Calculated properties

| Formula | Symmetry | Case | Method | Remark | Result | experimental value |
|---|---|---|---|---|---|---|
| ordered Ge0.5Si0.5O2 | Pmmm | neutral silicon vacancy defect (Vac_Si) (site 2 of 2), 48 atoms per supercell | SCAN+rVV10 | - | theoretical widest gap near the Fermi level 3.357 eV; theoretical gap between filled and empty levels 0.000 eV | - |
| SrSiO3 | Pm-3m | In substituting for Sr, 1 in 8 | TM | - | theoretical widest gap near the Fermi level 2.091 eV; theoretical gap between filled and empty levels 0.283 eV | - |
| ordered In0.25Ga0.75N | R3m | substitutional zinc on the indium site (Zn_In), site fraction 1/4 | DFT-HSE06 | - | theoretical widest gap near the Fermi level 1.736 eV; theoretical gap between filled and empty levels 0.000 eV | In0.25Ga0.75N (alloy, wurtzite, P63mc): band gap 2.71 eV (film, spectroscopic ellipsometry) |
| stannite Cu2HgSiTe4 | I-42m | substitutional silver on the silicon site (Ag_Si), site fraction 1/5 | DFT-r2SCAN | - | theoretical widest gap near the Fermi level 0.212 eV; theoretical gap between filled and empty levels 0.000 eV | - |
| NaRhSe2 | R-3m | - | r²SCAN50 | - | theoretical widest gap near the Fermi level 3.732 eV; theoretical gap between filled and empty levels 3.732 eV | - |
| Ba2SrHf2O7 | I4/mmm | neutral strontium-on-hafnium antisite (Sr_Hf), 24 atoms per supercell | BEEF-vdW | doubtful: the moment doesn't fit the electron count, so bands are partly filled on this k-mesh | theoretical widest gap near the Fermi level 3.428 eV; theoretical gap between filled and empty levels 0.000 eV | - |
| Ga2AlNP2 | I-4m2 | substitutional indium on the aluminum site (In_Al), site fraction 1/5 | DFT-r2SCAN | - | theoretical widest gap near the Fermi level 0.949 eV; theoretical gap between filled and empty levels 0.949 eV | - |
| Sc2Se3 | C2/c | neutral selenium vacancy defect (Vac_Se) (site 2 of 2), 30 atoms per supercell | DFT-HSE06 | doubtful: the moment doesn't fit the electron count, so bands are partly filled on this k-mesh | theoretical widest gap near the Fermi level 0.946 eV; theoretical gap between filled and empty levels 0.000 eV; net spin moment of the cell 1.25 μB; largest spin moment on one atom 0.134 μB | undoped Sc2Se3 (Fddd): band gap 2.13 eV |
| CdZn3S2Se2 | P-4m2 | neutral Zn vacancy (next to 4 Se), 32-atom cell | AM05 | - | theoretical widest gap near the Fermi level 1.314 eV; theoretical gap between filled and empty levels 0.000 eV | - |
| ZnSiO3 | Ibam | Be substituting for Si, 1 in 8 | DFT-HSE06 | doubtful: the cell isn't fully relaxed | theoretical widest gap near the Fermi level 3.013 eV; theoretical gap between filled and empty levels 0.389 eV; net spin moment of the cell 2 μB; largest spin moment on one atom 0.437 μB | - |
| Cd4Zn3S6Se | R3m | neutral cadmium vacancy defect (Vac_Cd) (site 1 of 4), 42 atoms per supercell | DFT-PBEsol | - | theoretical widest gap near the Fermi level 0.825 eV; theoretical gap between filled and empty levels 0.000 eV | - |
| ordered In0.75Ga0.25As0.5Sb0.5 | Amm2 | substitutional aluminum on the indium site (Al_In) (site 2 of 2), site fraction 1/12 | CAM-B3LYP | doubtful | theoretical widest gap near the Fermi level 1.916 eV; theoretical gap between filled and empty levels 1.916 eV | - |
| zinc-blende InP | F-43m | substitutional tellurium on the indium site (Te_In), site fraction 1/16 | DFT-HSE06 | - | theoretical widest gap near the Fermi level 0.995 eV; theoretical gap between filled and empty levels 0.000 eV | undoped InP (zinc blende, F-43m): band gap 1.34 eV (300 K) |
| K3BAs2 | C2/c | substitutional phosphorus on the arsenic site (P_As), site fraction 1/8 | DFT-HSE06 | - | theoretical widest gap near the Fermi level 2.016 eV; theoretical gap between filled and empty levels 2.016 eV | - |
| US2O9 | P-1 | - | DD-RSH-CAM | - | theoretical widest gap near the Fermi level 8.211 eV; theoretical gap between filled and empty levels 8.211 eV | - |
| Cd3Zn4Se7 | R3 | neutral zinc vacancy defect (Vac_Zn) (site 2 of 2), 42 atoms per supercell | r²SCAN+D3(BJ)+SOC | - | theoretical widest gap near the Fermi level 1.355 eV; theoretical gap between filled and empty levels 0.000 eV | - |
| InYAl2N4 | P3m1 | substitutional silicon on the aluminum site (Si_Al) (site 1 of 2), biaxially strained by +3% in the ordered crystal's own (0001) plane, 1 out of 8 | mBEEF | - | theoretical widest gap near the Fermi level 1.532 eV; theoretical gap between filled and empty levels 0.000 eV | - |
| Ti2Fe3As2 | R3m | - | r²SCAN0 | - | theoretical widest gap near the Fermi level 2.565 eV; theoretical gap between filled and empty levels 2.565 eV | - |
| ordered Cs1.5Rb0.5Te | P-4m2 | substitutional bromine on the tellurium site (Br_Te), site fraction 1/8 | DFT-r2SCAN | doubtful: the moment doesn't fit the electron count, so bands are partly filled on this k-mesh | theoretical widest gap near the Fermi level 1.834 eV; theoretical gap between filled and empty levels 0.000 eV | - |
| Mo2RuSe4 | P-1 | substitutional tellurium on the selenium site (Te_Se) (site 4 of 4), site fraction 1/16 | DFT-HSE06 | - | theoretical widest gap near the Fermi level 0.925 eV; theoretical gap between filled and empty levels 0.925 eV | undoped Mo2RuSe4 (Chevrel phase, R-3): band gap 1.3 eV |
| ordered Ge0.625Si0.375 | P-4m2 | neutral silicon-on-germanium antisite (Si_Ge) (site 1 of 3), 32 atoms per supercell | DFT-HSE06 | - | theoretical widest gap near the Fermi level 0.988 eV; theoretical gap between filled and empty levels 0.988 eV | - |
| Mg2C3 | C2/m | Ag substituting for Mg, 1 in 24 | DFT-HSE06 | doubtful: a hybrid seldom loses a moment, so this one has probably kept a false state from its start | theoretical widest gap near the Fermi level 1.761 eV; theoretical gap between filled and empty levels 0.000 eV; net spin moment of the cell 0.000 μB; largest spin moment on one atom 0.000 μB | - |
| Rb2ReFCl5 | I4mm | - | DFT-HSE06 | - | theoretical widest gap near the Fermi level 2.779 eV; theoretical gap between filled and empty levels 2.779 eV; largest spin moment on one atom 1.677 μB | - |
| LiBiZr2O6 | R3 | substitutional fluorine on the oxygen site (F_O) (site 2 of 2), with 8.33% fluorine | DFT-HSE06 | - | theoretical widest gap near the Fermi level 1.946 eV; theoretical gap between filled and empty levels 1.230 eV; net spin moment of the cell 1 μB; largest spin moment on one atom 0.194 μB | - |
| scheelite-type ZrGeO4 | - | substitutional tin on the germanium site (Sn_Ge), site fraction 1/4 | MS2 | - | theoretical widest gap near the Fermi level 4.349 eV; theoretical gap between filled and empty levels 4.349 eV | - |
| ordered Cd0.5Zn0.5S0.5Se0.5 | Pmm2 | neutral zinc vacancy defect (Vac_Zn) (site 3 of 3), 24 atoms per supercell | DFT-HSE06 | - | theoretical widest gap near the Fermi level 1.980 eV; theoretical gap between filled and empty levels 0.000 eV | Cd0.5Zn0.5S0.5Se0.5 (wurtzite, P63mc): band gap 2.43 eV (film, 300 K, optical transmission) |
| VPt3S2Se6 | - | substitutional rhodium on the platinum site (Rh_Pt) (site 3 of 3) in a sheet, with 11.1% rhodium | HISS | doubtful | theoretical widest gap near the Fermi level 0.914 eV; theoretical gap between filled and empty levels 0.559 eV | - |
| ordered Ge0.9375Si0.0625 | P1 | - | DFT-HSE06 | - | theoretical widest gap near the Fermi level 0.733 eV; theoretical gap between filled and empty levels 0.733 eV | - |
| CsYbS2 | R-3m | - | DFT-HSE06 | 4f levels left out | theoretical widest gap near the Fermi level 3.045 eV; theoretical gap between filled and empty levels 3.045 eV | - |
| CsMgH3 | R-3m | - | DFT-PBEsol | - | theoretical widest gap near the Fermi level 2.552 eV; theoretical gap between filled and empty levels 2.552 eV | - |
| Pb2Sn8Se5Te5 | P1 | neutral Se-on-Te antisite (site 1 of 5), 40-atom cell | mTASK | - | theoretical widest gap near the Fermi level 0.665 eV; theoretical gap between filled and empty levels 0.665 eV | - |
| Ag3PSe4 | I-42m | substitutional zinc on the silver site (Zn_Ag) (site 1 of 2), site fraction 1/12 | DFT-HSE06 | - | theoretical widest gap near the Fermi level 0.550 eV; theoretical gap between filled and empty levels 0.000 eV | - |